{"formula": "clinopyroxene MgGeO3", "xc": "HISS", "calculated widest band gap in the vicinity of the Fermi level [eV]": 5.748, "calculated gap between the highest occupied and lowest unoccupied levels [eV]": 5.748, "measured": "MgGeO3 (Pbca): optical gap 5.68 eV (polycrystal, 295 K, diffuse reflectance)"}
{"formula": "(100) Hf2RuSi2 surface", "sg": "P4/mbm, #127", "case": "18.8 Å film", "xc": "HSE12s", "DOS near EF (about ±0.2 eV) [states/eV per atom]": 0.365}
{"formula": "(101) MgZrN2 surface", "sg": "I41/amd, #141", "case": "4.0 Å film", "xc": "TM", "E_vac − E_CBM [eV]": 2.41}
{"formula": "LaBi3In4O12", "sg": "Pm, #6", "xc": "r2SCAN", "cell volume per atom [A^3/atom]": 13.9}
{"formula": "cubic BaFeO3", "sg": "Pm-3m, #221", "case": "Ta_Ba defect, 1 in 8", "xc": "HSE12s", "remark": "doubtful", "total spin magnetic moment of the cell [Bohr magnetons]": 35}
{"formula": "(101) Y5Ru4Ni surface", "sg": "P4/mmm, #123", "case": "13.2 Å film", "xc": "PBEsol", "WF [eV]": 3.29}
{"formula": "PtGaSi", "sg": "F-43m, #216", "case": "neutral Si_Ga defect, 48-atom cell, from the pure elements", "xc": "PBEsol", "E_f [eV]": -0.20}
{"formula": "ScGe2", "sg": "Cmcm", "xc": "BEEF-vdW", "DOS near EF (about ±0.2 eV) [states/eV per atom]": 0.385}
{"formula": "IrCo", "sg": "I41/amd", "case": "(001) surface, 3.7 Å film", "xc": "rVV10", "calculated energy gap [eV]": 0.00}
{"formula": "Mg2Pt9Ag", "sg": "P4/mmm, #123", "xc": "PBEsol", "DOS near EF (about ±0.4 eV) [states/eV per atom]": 0.779}
{"formula": "UReB4", "sg": "Cmmm, #65", "xc": "rVV10+SOC", "remark": "doubtful: it includes the strain energy of another functional's geometry", "formation energy [eV per atom]": -0.54}
{"formula": "MgMn2Rh3", "sg": "P4/mmm, #123", "xc": "MACE-MPA-0 (machine-learned potential)", "bulk modulus [GPa]": 154}
{"formula": "MgCuSb", "sg": "Cmc21, #36", "case": "Sn_Sb defect, 1 in 8", "xc": "r²SCAN+SOC", "DOS near EF (about ±0.4 eV) [states/eV per atom]": 0.123}
{"formula": "orthorhombic LaVO3", "xc": "HSE06", "remark": "not the ground state", "net magnetization [μB per atom]": 0.40}
{"formula": "YSc2Hf3Ir6", "sg": "Immm, #71", "xc": "r²SCAN+SOC", "DOS near EF (about ±0.4 eV) [states/eV per atom]": 0.521, "excess enthalpy over a mechanical mixture of I4/mmm ScHfIr2 and I4/mmm YHfIr2 [meV/atom]": 4.689}
{"formula": "CoPd3Ni3", "sg": "Imm2, #44", "xc": "PBEsol", "bulk modulus [GPa]": 213}
{"formula": "(100) K2HgSnSe4 surface", "sg": "I-42m, #121", "case": "12.0 Å film", "xc": "MS1", "remark": "doubtful: it includes the strain energy of another functional's geometry", "surface energy per unit area [J m-2]": 0.17}
{"formula": "Ta7NbN8", "sg": "C2", "case": "P substituting for N (site 4 of 4), 1 in 24", "xc": "PBEsol", "calculated gap between the highest occupied and lowest unoccupied levels [eV]": 0.000}
{"formula": "Hf2PdNi3Al2", "sg": "P3m1", "xc": "HSE06", "DOS near EF (about ±0.4 eV) [states/eV per atom]": 0.425}
{"formula": "BaSe3", "sg": "P21212, #18", "case": "Br_Se defect (site 2 of 3), 1 in 24", "xc": "HSE06", "calculated widest band gap in the vicinity of the Fermi level [eV]": 0.241, "calculated gap between the highest occupied and lowest unoccupied levels [eV]": 0.000, "measured": "undoped BaSe3 (P-421m): band gap 1.6 eV (powder, optical absorption edge)"}
{"formula": "InGa3ScAlN6", "sg": "R3, #146", "xc": "r2SCAN", "average electron effective mass [m₀]": 0.21}
{"formula": "Ba2SrIn", "sg": "P4mm, #99", "case": "neutral C_i defect, 32-atom cell, from the pure elements", "xc": "MS-PBEl", "remark": "doubtful: it includes the strain energy of another functional's geometry", "E_f [eV]": 1.01}
{"formula": "PdPt3Ni6", "sg": "Pm", "xc": "MS1", "remark": "doubtful: it includes the strain energy of another functional's geometry", "excess enthalpy over a mechanical mixture of Pm Pt2Ni3 and Pm Pd2Ni3 [meV/atom]": -11.01}
{"formula": "Sc2TiVO6", "sg": "R3, #146", "xc": "PET-OMat-S+D3(BJ) (machine-learned potential)", "remark": "not the ground state", "c44 [GPa]": 89.55, "Poisson's ratio (Voigt–Reuss–Hill average)": 0.304}
{"formula": "CaMgF4", "case": "(001) film, about 8 Å thick (on the ordered crystal's own axes), with Cl for the outermost F", "xc": "r2SCAN", "E_vac − E_VBM [eV]": 7.68}
{"formula": "BaHg2", "sg": "Imma", "case": "(110) surface, 8.6 Å film", "xc": "r2SCAN", "surface energy per unit area [J m-2]": 0.58}
{"formula": "(100) Ga3Al2P3Sb2 surface", "sg": "Imm2, #44", "case": "4.0 Å film", "xc": "HSE06", "E_vac − E_CBM [eV]": 3.58}
{"formula": "NiAu3", "sg": "I4/mmm, #139", "case": "Pd_Au defect (site 3 of 3), 3.33% Pd", "xc": "PBEsol", "remark": "doubtful", "DOS near EF (about ±0.4 eV) [states/eV per atom]": 0.820}
{"formula": "Pd3AgCu2", "sg": "P4/mmm, #123", "xc": "HISS", "DOS near EF (about ±0.4 eV) [states/eV per atom]": 0.234}
{"formula": "In2Te3", "sg": "P1, #1", "xc": "r2SCAN", "calculated widest band gap in the vicinity of the Fermi level [eV]": 0.487, "calculated gap between the highest occupied and lowest unoccupied levels [eV]": 0.487, "measured": "In2Te3 (sphalerite, high-temperature, F-43m): band gap 1.0 eV (298 K, approximate)"}
{"formula": "FeCo4", "sg": "I4/m", "case": "(101) surface, 7.6 Å film", "xc": "r2SCAN", "net magnetization [μB per atom]": 2.13}
{"formula": "(110) CrRuIrGa surface", "sg": "F-43m, #216", "case": "10.5 Å film", "xc": "r2SCAN", "remark": "not the ground state", "DOS near EF (about ±0.2 eV) [states/eV per atom]": 0.417, "DOS spin polarization near EF [%]": 23.74, "largest single-site spin moment (m_max) [Bohr magnetons]": 2.964}